Simulation summary

Formula & Space group & Case & lab value & Theory & Remark & Result \\
\hline
ruthenium tetroxide (RuO$_{4}$) & No. 15 & - & - & DFT (r2SCAN) & - & calculated minimum vertical band gap 2.652 eV \\
cubic K3Bi & Fm-3m & - & - & GW (G0W0 from PBEsol) & - & calculated minimum vertical band gap 0.759 eV \\
Ag$_{3}$AuI$_{4}$ & No. 156 & -0.5% isotropic strain within the (0001) plane & - & PBE0@PBE & - & calculated minimum vertical band gap 2.567 eV \\
Cd$_{2}$ZnTe$_{3}$ & No. 156 & P3m1 site ordering, fraction of unlike pairs = 17% & - & HSE06@PBE & - & calculated minimum vertical band gap 1.314 eV \\
InSbNi$_{2}$O$_{6}$ & No. 146 & - & ordered moment 1.89 μB (for Ni, at 1.7 K, by neutron diffraction, on a powder) & HSEsol & - & calculated minimum vertical band gap 2.560 eV; largest atomic spin magnetic moment 1.678 μB \\
hafnium diselenide (HfSe$_{2}$) & No. 205 & pressurized to 2 GPa & HfSe2 (1T, P-3m1) at ambient pressure: smallest direct gap 2.02 eV (reflectivity) & hybrid DFT (HSE06) & - & calculated minimum vertical band gap 0.728 eV \\
gamma-zinc chloride & - & - & - & PBE+D3(BJ) & - & calculated minimum vertical band gap 3.804 eV \\
Al3Ga3As4Sb2 & Cm & - & - & DFT (r2SCAN) & - & calculated minimum vertical band gap 0.878 eV \\
CdHgZnS$_{3}$ & No. 156 & +2% isotropic strain within the (0001) plane & - & PBE0@PBE & - & calculated minimum vertical band gap 2.054 eV \\
BiAlO$_{3}$ & No. 148 & - & - & HSE06@PBE & - & calculated minimum vertical band gap 4.567 eV \\
h-BN & P63/mmc & +1.5% uniaxial strain along [1-100] & BN (hexagonal (h-BN), P63/mmc): smallest direct gap 6.45 eV (film, doped, 300 K, photocurrent excitation spectroscopy) & HSE06@PBE & - & calculated minimum vertical band gap 4.777 eV \\
open-framework silicon (Si24) & - & -3% isotropic strain within the (100) plane & unstrained Si (Cmcm): smallest direct gap 1.51 eV (single crystal, optical absorption) & r²SCAN+rVV10 & - & calculated minimum vertical band gap 0.549 eV \\
Li$_{4}$AgF$_{5}$ & No. 166 & +1% isotropic strain within the (0001) plane & - & DFT (PBE) & - & calculated minimum vertical band gap 2.398 eV \\
Al$_{5}$P$_{2}$As$_{2}$Sb & No. 119 & - & - & DFT (PBE) & - & calculated minimum vertical band gap 1.139 eV \\
W$_{3}$MoS$_{2}$Se$_{6}$ & No. 156 & (0001) plane strained biaxially by +1.6%, remaining dimensions unchanged & - & DFT-LDA & - & calculated minimum vertical band gap 0.634 eV \\
SnSi$_{3}$ & No. 160 & cell parameters taken from GeSi$_{3}$ & - & rSCAN & doubtful: the gap is so narrow that the bands may be crossed or inverted & calculated minimum vertical band gap 0.804 eV \\
Ge$_{2}$Bi$_{2}$Te$_{5}$ & No. 8 & -0.8% isotropic strain within the (001) plane & - & HSE06@PBE & doubtful: the k-points may have missed a band edge, or a crossing of bands & calculated minimum vertical band gap 0.582 eV \\
phenacite-type germanium nitride & - & - & - & DFT (PBEsol) & - & calculated minimum vertical band gap 1.685 eV \\
HfSSe & No. 156 & - & - & PBE+D3(BJ) & - & calculated minimum vertical band gap 1.573 eV \\
BiAsSe$_{2}$Te & No. 160 & - & - & GW (G0W0 from PBEsol) & - & calculated minimum vertical band gap 0.646 eV \\
In$_{3}$AlO$_{6}$ & No. 146 & -0.8% isotropic strain within the (0001) plane & - & DFT-LDA & - & calculated minimum vertical band gap 2.079 eV \\
Zn$_{3}$InGaO$_{6}$ & No. 160 & pressurized to 5 GPa & - & DFT (PBE) & - & calculated minimum vertical band gap 1.100 eV \\
YLuScAlO$_{6}$ & No. 146 & cell parameters taken from LuInScAlO$_{6}$ & - & r²SCAN0 & - & calculated minimum vertical band gap 7.589 eV \\
SiGe7 & Pmm2 & +2% biaxial strain in the (100) plane, other dimensions held & - & PBE0 & doubtful: the run may have ended in a false, metastable or unconverged electronic or spin state & calculated minimum vertical band gap 0.498 eV \\
AgAl5S8 & F-43m & - & - & mBJ & - & calculated minimum vertical band gap 1.936 eV \\
rock-salt lithium bromide & - & pressurized to 6 GPa & LiBr (Fm-3m) at ambient pressure: optical gap 7.2 eV (lowest absorption peak) & GW (G0W0 from PBE) & - & calculated minimum vertical band gap 7.930 eV \\
Bi$_{2}$Sb$_{2}$S$_{3}$Se$_{3}$ & No. 160 & pressurized to 4 GPa & - & vdW-DF-cx & doubtful: the gap is so narrow that the bands may be crossed or inverted & calculated minimum vertical band gap 0.133 eV \\
InGaPAs & No. 6 & (100) plane strained biaxially by +2.4%, remaining dimensions unchanged & - & r²SCAN+D3(BJ) & - & calculated minimum vertical band gap 0.634 eV \\
MgLa2TiO6 & P21/c & +3% biaxial strain in the (001) plane & - & DFT (PBE) & - & calculated minimum vertical band gap 3.025 eV \\
BaSrZrTiO6 & Pmmm & - & - & DFT-LDA & - & calculated minimum vertical band gap 2.386 eV \\
WSnS$_{4}$ & No. 187 & -1.2% isotropic strain within the (0001) plane & - & hybrid DFT (HSE06) & - & calculated minimum vertical band gap 2.030 eV \\
3R-tungsten disulfide & - & pressurized to 1 GPa & WS2 (3R, R3m) at ambient pressure: smallest direct gap 2.06 eV (77 K, A exciton transition energy, exciton binding not added) & HSE06@PBE & - & calculated minimum vertical band gap 2.488 eV \\